Hg2 Te3 Zn1 [Imm2, orthorhombic]
functional: DFT-PBE
volume: 34.3 Å3/atom

Cu3SbSe4 [I-42m]
functional: DFT-PBE
volume: 23.5 Å3/atom
experiment: volume = 22.59 Å³/atom (diffraction)